Compound & Symmetry & Case & observed & Method & Remark & Result \\
\hline
Mo4GaS8 & F-43m & - & - & DFT-PBEsol & - & density of states within about 0.4 eV of the Fermi energy 0.520 states/eV per atom \\
hexagonal Mg$_{14}$ZnGa & P$\bar{6}$m2 & neutral H at an interstitial site, calculated in a cell of 48 atoms & - & r2SCAN+SOC & - & density of states within about 0.4 eV of the Fermi energy 0.337 states/eV per atom \\
orthorhombic Ba$_2$Au$_3$Cu & Fmmm & neutral Au vacancy (site 2 of 2), calculated in a cell of 36 atoms & - & DFT-PBEsol & - & density of states within about 0.4 eV of the Fermi energy 0.414 states/eV per atom \\
rhombohedral Ca$_2$Pd$_3$Ga & R$\bar{3}$m & substitutional Ta on the Ca site, x_Ta = 6.25% & - & DFT-PBEsol & - & density of states within about 0.4 eV of the Fermi energy 0.461 states/eV per atom \\
monoclinic WRuCu$_2$Al$_6$ & C2 & substitutional Fe on the Cu site (14-fold site), site fraction 1/6 & - & BEEF-vdW & - & density of states within about 0.4 eV of the Fermi energy 0.521 states/eV per atom \\
TiNbW2Al12 & Pmmm & neutral Nb-on-W antisite, 32-atom cell & - & DFT-PBEsol & - & density of states within about 0.4 eV of the Fermi energy 0.278 states/eV per atom \\
rhombohedral Zr$_3$N$_2$ & R3m & neutral N vacancy (site 1 of 2), calculated in a cell of 35 atoms & - & DFT-HSE06 & - & density of states within about 0.4 eV of the Fermi energy 0.482 states/eV per atom \\
cubic HfCo$_4$Ag & F$\bar{4}$3m & - & - & DFT-HSE06 & - & density of states within about 0.4 eV of the Fermi energy 0.387 states/eV per atom; spin polarization near E$_F$ -3.22 %; largest single-site spin moment (m$_{max}$) 1.999 μ_B \\
orthorhombic Fe$_3$Co$_4$NiB$_4$ & Amm2 & substitutional Al on the Co site (next to 4 B, 2 Co and 9 Fe), site fraction 1/12 & - & DFT-r2SCAN & - & density of states within about 0.4 eV of the Fermi energy 0.577 states/eV per atom; spin polarization near E$_F$ -53.89 %; net spin magnetisation per cell 34.98 μ_B; largest single-site spin moment (m$_{max}$) 2.487 μ_B \\
orthorhombic ZrTi$_2$MoGe$_8$ & C222 & - & - & DFT-r2SCAN & - & density of states within about 0.4 eV of the Fermi energy 0.387 states/eV per atom; mixing energy relative to ZrTiGe$_4$ and TiMoGe$_4$ in the F222 structure -4.875 meV/atom \\
tetragonal Ba$_2$Sn$_2$S$_5$O & I4/mmm & - & - & DFT-PBEsol & doubtful & density of states within about 0.4 eV of the Fermi energy 0.384 states/eV per atom \\
rhombohedral YPdAu$_4$ & R3m & - & - & DFT-PBEsol & - & density of states within about 0.4 eV of the Fermi energy 0.423 states/eV per atom \\
trigonal Ba$_3$ScFe$_2$O$_9$ & P$\bar{3}$m1 & neutral Fe vacancy, calculated in a cell of 30 atoms & - & rMS-RPBEl & - & density of states within about 0.4 eV of the Fermi energy 0.246 states/eV per atom; spin polarization near E$_F$ -85.90 %; net spin magnetisation per cell 12 μ_B; largest single-site spin moment (m$_{max}$) 2.290 μ_B \\
tetragonal La$_2$Ni$_4$AgP$_3$ & P$\bar{4}$m2 & neutral La vacancy, calculated in a cell of 30 atoms & - & DFT-HSE06 & - & density of states within about 0.4 eV of the Fermi energy 0.388 states/eV per atom \\
monoclinic InGa$_3$N$_2$As$_2$ & Pm & - & - & BEEF-vdW & - & density of states within about 0.4 eV of the Fermi energy 0.100 states/eV per atom \\
cubic Ni$_4$AuIn & F$\bar{4}$3m & substitutional Zn on the Au site, site fraction 1/4 & - & DFT-PBEsol & not the ground state; doubtful & density of states within about 0.4 eV of the Fermi energy 1.041 states/eV per atom \\
tetragonal MnFeCo$_2$Ni$_4$ & P$\bar{4}$m2 & substitutional Mo on the Mn site, site fraction 1/4 & - & DFT-r2SCAN & - & density of states within about 0.4 eV of the Fermi energy 0.687 states/eV per atom; spin polarization near E$_F$ -35.94 %; net spin magnetisation per cell 44.47 μ_B; largest single-site spin moment (m$_{max}$) 3.573 μ_B \\
triclinic SnMoS$_2$Se$_2$ & P1 & substitutional P on the S site (site 1 of 4), site fraction 1/12 & - & r2SCAN+rVV10 & - & density of states within about 0.4 eV of the Fermi energy 0.285 states/eV per atom \\
monoclinic BaCaMn$_4$Bi$_4$ & Pm & - & - & DFT-r2SCAN & not the ground state & density of states within about 0.4 eV of the Fermi energy 0.417 states/eV per atom; spin polarization near E$_F$ 13.17 %; Voigt–Reuss–Hill shear modulus 20.73 GPa; polycrystalline Young's modulus (Hill) 53.19 GPa; largest single-site spin moment (m$_{max}$) 4.379 μ_B; mixing energy relative to CaMn$_2$Bi$_2$ and BaMn$_2$Bi$_2$ in the P21/m structure 12.53 meV/atom \\
trigonal In$_6$P$_2$As$_3$Sb & P3m1 & - & - & DFT-HSE06 & - & density of states within about 0.4 eV of the Fermi energy 0.389 states/eV per atom \\
PuB2C & R-3m & neutral Pu vacancy (15-fold site), 24-atom cell & - & DFT (LDA) & - & density of states within about 0.4 eV of the Fermi energy 1.212 states/eV per atom; spin polarization near E$_F$ 76.69 %; net spin magnetisation per cell 21.55 μ_B; largest single-site spin moment (m$_{max}$) 4.036 μ_B \\
tetragonal Ir$_4$InSe$_8$ & I$\bar{4}$m2 & substitutional Pt on the Ir site, site fraction 1/8 & - & optB88-vdW & - & density of states within about 0.4 eV of the Fermi energy 0.437 states/eV per atom \\
trigonal HfZr$_3$Sb$_2$As$_2$ & P3m1 & neutral Sb interstitial, calculated in a cell of 32 atoms & - & r2SCAN-L & - & density of states within about 0.4 eV of the Fermi energy 0.415 states/eV per atom \\
RuO2 & P42/mnm & As substituting for Ru, 1 in 8 & - & vdW-DF2 & - & density of states within about 0.4 eV of the Fermi energy 0.614 states/eV per atom \\
cubic LiBa$_2$RuO$_6$ & Fm$\bar{3}$m & substitutional Ca on the Ba site, site fraction 1/8 & - & DFT-PBEsol & - & density of states within about 0.4 eV of the Fermi energy 0.513 states/eV per atom; net spin magnetisation per cell 0.000 μ_B; largest single-site spin moment (m$_{max}$) 0.000 μ_B \\
hexagonal CoIn & P6/mmm & substitutional Mg on the In site (site 2 of 2), site fraction 1/18 & - & DFT-PBEsol & - & density of states within about 0.4 eV of the Fermi energy 1.086 states/eV per atom; spin polarization near E$_F$ -59.58 %; largest single-site spin moment (m$_{max}$) 1.056 μ_B \\
tetragonal mercury chromium selenide & I4$_1$/amd & - & HgCr2Se4 (Fd-3m): ordered moment 3 μB (for Cr, 2 K, saturation magnetization per Cr ion) & DFT-r2SCAN & - & density of states within about 0.4 eV of the Fermi energy 0.094 states/eV per atom; spin polarization near E$_F$ 60.19 %; largest single-site spin moment (m$_{max}$) 3.074 μ_B \\
Sr2Pt4Zn3Al & P-4m2 & Cu substituting for Pt (site 2 of 3), 25% Cu & - & PBEsol+SOC & - & density of states within about 0.4 eV of the Fermi energy 0.420 states/eV per atom \\
tetragonal In$_3$BiTe$_4$ & I4/mmm & - & - & r2SCAN+SOC & - & density of states within about 0.4 eV of the Fermi energy 0.446 states/eV per atom \\
orthorhombic RuCuO$_4$ & Pnc2 & substitutional Sn on the Ru site, site fraction 1/4 & - & PBEsol+U & doubtful: a missing or small moment may come from starting with too little spin, or none & density of states within about 0.4 eV of the Fermi energy 0.537 states/eV per atom \\
Zr3Pt2AuAl3 & P31m & - & - & DFT (LDA) & - & density of states within about 0.4 eV of the Fermi energy 0.547 states/eV per atom \\
tetragonal CaNi$_8$ & I4/mmm & - & - & DFT-r2SCAN & - & density of states within about 0.4 eV of the Fermi energy 1.100 states/eV per atom; spin polarization near E$_F$ -73.47 %; largest single-site spin moment (m$_{max}$) 0.699 μ_B \\